DFT results

- PdLaP in P6$_3$/mmc: WC formation energy per atom -1.33 eV per atom
- VC in P$\bar{6}$m2: PBEsol N(E) within ~0.2 eV of E$_F$ 0.859 states/eV per atom, ⟨v$_F$⟩ 2.594 10⁵ m/s, spin polarisation of the electronic states near the Fermi level -12.66 %, G$_{VRH}$ 151.3 GPa, polycrystalline Young's modulus (Hill) 386.6 GPa, stiffness matrix element C11 477.5 GPa; vs experiment: VC (Fm-3m): shear modulus 163 GPa (polycrystal, 298 K), Young's modulus 421.69 GPa (293 K)
- Kr in Fm$\bar{3}$m: r2SCAN+rVV10 volume 43.1 A^3/atom
- C$_5$H$_4$N$_2$S$_2$ in P2$_1$/m: HSE06+D3(BJ) electron effective mass m* 1.37 m₀
- C$_6$H$_8$O$_4$ in P1, pressurized to 4 GPa: rVV10 volume 7.5 A^3/atom; vs experiment: C6H8O4 (P1) at ambient pressure: volume 9.21 Å³/atom (293 K, diffraction)
- zinc-blende SiC, biaxially strained by -1% in the (111) plane: AM05 static dielectric constant κ 10.3; vs experiment: unstrained SiC (zincblende, F-43m): static permittivity 9.72 (low frequency)
- Ni$_2$Ti in Fd$\bar{3}$m: vdW-DF-C09 N(E) within ~0.2 eV of E$_F$ 1.284 states/eV per atom
- ReSnNb$_2$Se$_8$ in Cm, +1.5% uniaxial strain parallel to [010]: rev-vdW-DF2 (remark: doubtful: the average over energy may be far from the value at the Fermi level itself, and can even change the other way) N(E) within ~0.4 eV of E$_F$ 0.432 states/eV per atom
- MgC$_2$ in P4$_2$/mnm: LDA calculated energy band gap 2.25 eV
- Si$_3$GeC$_4$ in P3m1: LDA (remark: doubtful: it includes the strain energy of another functional's geometry) energy per atom referenced to the Cm-ordered phase with 42% unlike pairs 3.612 meV/atom
- K$_2$Sb$_2$SSe$_3$ in P1, pressurized to 8 GPa: r²SCAN electron effective mass m* 0.32 m₀
- Ni3Sn in P63/mmc, at 8 GPa: OFR2 volume 12.0 A^3/atom; vs experiment: Ni3Sn (P63/mmc) at ambient pressure: volume 12.89 Å³/atom (diffraction)
- InAuPd$_2$ in P4/mmm: PET-OMat-S (machine-learned potential) volume 17.1 A^3/atom
- GaNi$_4$La$_2$Si$_3$ in P$\bar{4}$m2: HSE06 calculated energy band gap 0.00 eV
- ZnAuZr$_6$ in Pm$\bar{3}$: PET-OMat-S (machine-learned potential) (remark: without LO-TO splitting) highest optical phonon frequency at Γ 234 1/cm
- K2LaYO4 in P2/m: revTPSS calculated energy band gap 3.73 eV
- Fe$_7$Si in I4/mmm: PBEsol volume 10.7 A^3/atom
- Bi$_2$Sc$_2$Sb$_2$Se$_9$ in Cm: r2SCAN+D3(BJ) density 6.003 g cm⁻³, mean nearest-neighbour distance 2.722 Å, unit-cell parameter a 19.63 Å, b 3.966 Å, unit cell dimension c 13.52 Å, conventional unit cell angle β 129.8 deg
- Zn$_4$HgSSe$_4$ in R3m: Stillinger-Weber (force field) (remark: without LO-TO splitting) highest optical phonon frequency at Γ 431 1/cm
- PbPdPt2O6 in Cmmm: PBEsol lowest zone-centre optic mode frequency (negative when imaginary) 75.80 1/cm
- GaCoMoC in P$\bar{6}$m2: r²SCAN density 8.333 g cm⁻³, mean nearest-neighbour distance 2.150 Å, unit-cell parameter a 2.990 Å, unit cell dimension c 12.18 Å, shortest Mo nearest-neighbor distance 2.127 Å
- PbCo$_2$Mn in Fm$\bar{3}$m: r²SCAN density 11.22 g cm⁻³, mean nearest-neighbour distance 2.634 Å, unit-cell parameter a 6.083 Å, Pb-site bond length averaged over the 8 nearest neighbours 2.634 Å
- CsSb in P2$_1$/c: PET-OMAD-S (machine-learned potential) volume 45.3 A^3/atom; vs experiment: CsSb (P212121): volume 46.16 Å³/atom (diffraction)
- CdHgZn3Se5 in R3m: r²SCAN electron effective mass m* 0.08 m₀
- ZnGeF$_6$ in P$\bar{3}$1c: r²SCAN calculated direct gap E$_g$,dir 5.364 eV
- PdNiLa$_4$N$_4$ in Cmmm, biaxially strained by +1.2% in the (001) plane: PBEsol N(E) within ~0.2 eV of E$_F$ 0.219 states/eV per atom, strain energy E$_s$ 3.742 meV/atom, average of the two in-plane principal stresses (tension taken as positive) 2.960 GPa
- C$_{14}$H$_{12}$N$_2$O$_4$ in P$\bar{1}$: rVV10 formation energy per atom -0.33 eV per atom
- VZrHf$_2$N$_4$ in Pmmm: PBEsol lowest zone-centre optic mode frequency (negative when imaginary) 119.6 1/cm
- YFeIrSi2 in I-4m2, +2% biaxial strain in the (001) plane, other dimensions held: r²SCAN N(E) within ~0.2 eV of E$_F$ 0.397 states/eV per atom, strain energy E$_s$ 15.63 meV/atom, average of the two in-plane principal stresses (tension taken as positive) 7.691 GPa
- MgS in P3m1: PBEsol formation energy per atom -1.42 eV per atom; vs experiment: MgS (Fm-3m): formation enthalpy -345 kJ/mol (298 K, thermochemical tables)
- Ca$_3$SrS$_4$ in Cmmm: r²SCAN volume 24.3 A^3/atom
- PtHf$_8$ in I4/mmm: SevenNet-l3i5 (machine-learned potential) volume 21.1 A^3/atom